Simulation summary

Compound & Symmetry & Case & experiment & Method & Remark & Result \\
\hline
Ga$_4$AsP$_3$ & P-43m, cubic & - & - & r2SCAN meta-GGA & - & static dielectric constant 11.8 \\
alpha-YPS & P-1, triclinic & temperature: 300 K & Y2Si2O7 (C2/m): thermal conductivity 5.4 W/(m K) (295 K), thermal conductivity 6.3 W/(m K) (polycrystal, 295 K, steady-state thermoreflectance) & r2SCAN meta-GGA & - & κ$_{ph}$ ∥ a 2.2 W m-1 K-1; lattice thermal conductivity along the b axis 2.4 W m-1 K-1; lattice thermal conductivity along [001] 1.7 W m-1 K-1 \\
BiRhTeO$_6$ & P-31c, trigonal & holes & - & r2SCAN + SOC & The undoped crystal's own electrons and holes change the coefficient by 10 μV/K or more up to 10¹⁸ per cm³ at 900 K, and the second set's often at heavier doping and lower temperature too. Those values hang on the gap, and on giving electrons and holes the same relaxation time. r2SCAN usually makes a gap too narrow. HSE06 gives these bands a gap of 2.36 eV & thermopower at 600 K for a doping level of 1e+18 cm⁻³ 729 uV/K; thermopower at 600 K for a doping level of 1e+19 cm⁻³ 530 uV/K; thermopower at 600 K for a doping level of 1e+20 cm⁻³ 333 uV/K; thermopower at 600 K for a doping level of 1e+21 cm⁻³ 144 uV/K \\
BaY$_2$NiO$_5$ & Immm, orthorhombic & - & Debye temperature 390 K (calorimetric, low-temperature specific heat) & r2SCAN+U & - & highest lattice vibrational frequency 796 cm-1; zone-center wavenumber ν$_{LO}$ of the highest longitudinal mode 796 cm-1; mean phonon frequency 286 cm-1; Debye temperature from the first moment of the phonon density of states 549 K; widest gap in the phonon density of states 139 cm-1; E$_{ZPE}$ 53.2 meV atom⁻¹ \\
Al$_2$GeO$_4$ & Ama2, orthorhombic & temperature: 300 K & - & r2SCAN meta-GGA & - & a-axis lattice thermal conductivity of a single 100 nm grain 6.0 W m-1 K-1; single-grain lattice thermal conductivity κ$_l$ (b axis, 100 nm grain) 5.6 W m-1 K-1; lattice thermal conductivity κ$_L$ of an individual 100 nm crystallite along the c axis 8.4 W m-1 K-1 \\
lutetium orthoaluminate & Imma, orthorhombic & negative charge carriers (e⁻) & - & r2SCAN + SOC & - & maximum power factor per unit relaxation time (PF/τ) at room temperature 3.6 ×10¹⁰ W/(m K² s); maximum power factor per unit relaxation time (PF/τ) at 600 K 10 ×10¹⁰ W/(m K² s); maximum power factor per unit relaxation time (PF/τ) at 900 K 18 ×10¹⁰ W/(m K² s) \\
hexagonal strontium monoaluminate & P6$_3$, hexagonal & - & - & r2SCAN meta-GGA & - & a-axis CTE at room temperature 4.4 10⁻⁶/K; axial thermal expansivity (1/b)(db/dT) at room temperature 4.4 10⁻⁶/K; linear thermal expansion coefficient along the c axis at room temperature 7.7 10⁻⁶/K \\
Rb2BeF4 & Pnma & - & - & r2SCAN meta-GGA & - & static dielectric constant 6.2 \\